CoFe₂Ni in No. 123 was studied in PBE (remark: doubtful), where its formation energy equals 0.01 eV per atom.
Within rSCAN, MgSSeZn in No. 160 (remark: doubtful: it includes the strain energy of another functional's geometry) is found to have a formation energy of -1.05 eV per atom.
Ca₃Fe₂O₁₂W₂ in No. 6 was studied in PBE+U, where its formation energy equals -2.54 eV per atom.
Within PBEsol, N₆Nb₂Ti₃Zr in No. 156 is found to have a formation energy of -1.72 eV per atom.
Li₄S₄Ti in No. 121 was studied in PBEsol, where its formation energy equals -1.33 eV per atom.
Bi₂GeS₂Te₂ in No. 44 was studied in PET-OMat-S (machine-learned potential), where its formation energy equals -0.13 eV per atom.
BiGe₂V in No. 160 was studied in LDA (remark: doubtful: it includes the strain energy of another functional's geometry), where its formation energy equals 0.29 eV per atom.
NiPtZr₂ in No. 123 was studied in revPBE (remark: doubtful: it includes the strain energy of another functional's geometry), where its formation energy equals -0.62 eV per atom.
CdZnO2 in P-6m2 was studied in r2SCAN, where its formation energy equals -1.26 eV per atom.
Cl₆CuK₂Sb in No. 225 was studied in revPBE (remark: doubtful: it includes the strain energy of another functional's geometry), where its formation energy equals -1.13 eV per atom.
Ge₂Sb₂Se₅ in No. 8 was studied in PET-OMAD-S (machine-learned potential), where its formation energy equals -0.22 eV per atom.
Within WC, Ca₂O₆SnTi in No. 25 (remark: doubtful: it includes the strain energy of another functional's geometry) is found to have a formation energy of -2.71 eV per atom.
Within PET-OMat-S (machine-learned potential), HgCuSTe in R3m is found to have a formation energy of -0.06 eV per atom.
Within PBE, HfZr in No. 187 is found to have a formation energy of 0.00 eV per atom.
orthorhombic Ba₂Cu₃O₇Y was studied in SevenNet-0 (machine-learned potential), where its formation energy equals -1.85 eV per atom. In experiments on it, the formation enthalpy is -2660 kJ/mol (solution calorimetry).
Within PBEsol, Fe₂MnNi₇Pt₂ in No. 25 (remark: doubtful: it includes the strain energy of another functional's geometry) is found to have a formation energy of -0.12 eV per atom.
Within TPSS, W4Cr2CN in P-3m1 (remark: doubtful: it includes the strain energy of another functional's geometry) is found to have a formation energy of 0.28 eV per atom.
W2SSe3 in P3m1 was studied in PBE+D3(BJ), where its formation energy equals -0.65 eV per atom.
Ta2W2GeSi7 in Imm2 was studied in PET-OMat-S (machine-learned potential), where its formation energy equals -0.30 eV per atom.
BiCo₂Tm₅ in No. 140 was studied in PBE, where its formation energy equals -0.37 eV per atom.
GaAlSb2 in Cm (Cm order with 56% unlike pairs) was studied in PET-MAD-S 1.6 (machine-learned potential), where its formation energy equals -0.25 eV per atom.
GaMo₆P in No. 200 was studied in PBE, where its formation energy equals -0.19 eV per atom.
Within PBEsol, BiCu₃P in No. 187 is found to have a formation energy of 0.27 eV per atom.
Within r2SCAN, Rb5Sr2Bi3 in I4/mmm is found to have a formation energy of -0.69 eV per atom.